Simulation summary

According to PBEsol, Al₂AgCo [P4/mmm] has a lattice constant a of 2.849 Å, a c-axis length of 6.706 Å, a density ρ of 6.732 g/cm³, an average nearest-neighbor distance of 2.540 Å, a d_min(Co–first shell) of 2.450 Å and a longest Co bond length in the first coordination shell of 2.450 Å. According to PBEsol, a 2D sheet of ordered W₀.₅Mo₀.₅S₂ (lattice parameters set to WMoSe₄ values) has an EA of 4.79 eV. At the PBEsol level, rock-salt PbTe [Fm-3m] shows an aggregate compressional wave velocity V_P of 3.130 km/s, a polycrystalline transverse sound velocity of 1.817 km/s and a Θ_D (elastic) of 186.7 K. In experiments on it, the longitudinal speed of sound is 2910 m/s, or 2.91 km/s (300 K, ultrasonic pulse-echo), the transverse speed of sound is 1610 m/s (rock-salt, ultrasonic) and the Debye temperature is 125 K (cubic, single crystal). At the rigid-ion Morse (force field) level, SiZrO₄ [I-4m2] (-1.2% (001) biaxial strain) (remark: doubtful: it relaxed to a cell whose proportions differ from the given one's by over 8%; without LO-TO splitting) shows a top zone-centre optical mode of 1037 cm^-1. Experiment gives unstrained SiZrO4 (zircon, tetragonal, I41/amd) a highest zone-centre phonon of 1008 cm⁻¹ (Raman spectroscopy). At the PBE level, Ni [Fm-3m] (remark: doubtful) shows a density ρ of 8.956 g/cm³. When it is measured, the density is 8.91 g/cm³ (fcc, 298 K). According to B3LYP, ordered Sn₀.₅Ge₀.₅C₃ [P-42m] (at 6 GPa) has a calculated direct band gap of 2.479 eV. According to PBEsol, ordered HgS₀.₅Se₀.₅ [P3m1] (remark: doubtful) has a single-crystal elastic constant C44 of 12.27 GPa, a Poisson's ratio (Voigt–Reuss–Hill average) of 0.383, an aggregate compressional wave velocity V_P of 3.064 km/s, a polycrystalline transverse sound velocity of 1.335 km/s and a Θ_D (elastic) of 149.1 K. At the r²SCAN level, LiCuVO4 [Imma] (-4.5% biaxial strain in the (010) plane) shows a maximum local spin moment of 0.661 Bohr magnetons. When unstrained LiCuVO4 (orthorhombically distorted inverse spinel, Imma) is measured, the ordered moment is 0.31 μB (single crystal, for Cu, elastic neutron diffraction). At the PBE level, Cu₇InO₄ [C2/m] shows a V/N of 14.9 A^3/atom. At the r²SCAN level, Hf₃SiSe₈ [C2/m] (remark: doubtful: it includes the strain energy of another functional's geometry) shows an E_f of -1.05 eV per atom. At the r²SCAN level, rock-salt NaBr [Fm-3m] (remark: without LO-TO splitting) shows a top zone-centre optical mode of 141 cm^-1. As measured, NaBr (Fm-3m) has a highest zone-centre phonon of 135 cm⁻¹ (film, far-infrared transmission). At the PBEsol level, AlSb [F-43m] (-3% uniaxial strain along [001]) shows a calculated energy band gap of 0.83 eV. Experiment gives unstrained AlSb (F-43m) a band gap of 1.6 eV (300 K). At the rev-vdW-DF2 level, ordered WSe₁.₅Te₀.₅ [P3m1] (+1% (0001) biaxial strain) shows a strain energy E_s of 2.635 meV/atom and an average of the two in-plane principal stresses (tension taken as positive) of 1.974 GPa. At the PBEsol level, FeMnV₂ [P4/mmm] shows an E_f of -0.25 eV per atom. According to r²SCAN, ordered In₀.₅Ga₀.₅AlO₃ [Cm] (-0.75% (010) biaxial strain) has a calculated energy band gap of 3.49 eV. According to PBE+D3, cubic potassium antimonide (at 1 GPa) has an electron effective mass m* of 0.14 m₀. At the PET-OMAD-S (machine-learned potential) level, ordered Ta₀.₅Nb₀.₅VO₅ [Pm] shows a V/N of 12.9 A^3/atom. According to HSE03, BAl₃N₄ [Cm] has a calculated energy band gap of 5.08 eV. According to PBEsol, PbHfO3 [Amm2] (-1.2% biaxial strain in the (100) plane) has a hole effective mass (harmonic mean over directions) of 0.571 m₀, a strain energy E_s of 4.363 meV/atom and an average of the two in-plane principal stresses (tension taken as positive) of -3.978 GPa. At the r²SCAN level, cubic rubidium lead iodide (remark: doubtful: it includes the strain energy of another functional's geometry) shows an E_f of -1.24 eV per atom. At the PBE level, W2MoO9 [Cmmm] (remark: without LO-TO splitting) shows a top zone-centre optical mode of 942 cm^-1. At the LDA level, a sheet of WTaTe4 (+1.5% biaxial strain in its plane) shows an electronic DOS in a window of about ±0.2 eV centered on the Fermi energy of 0.323 states/eV per atom and an avg. in-plane σ_2D (tension > 0) of 1.831 N/m. At the revPBE+D3(BJ) level, In₃PAs₂ [I-4m2] (remark: doubtful: it includes the strain energy of another functional's geometry) shows an E_f of -0.12 eV per atom. At the PBE level, Sn₃PtCo₂Sc₃ [P-62m] shows a lattice constant a of 7.401 Å and a c-axis length of 3.518 Å.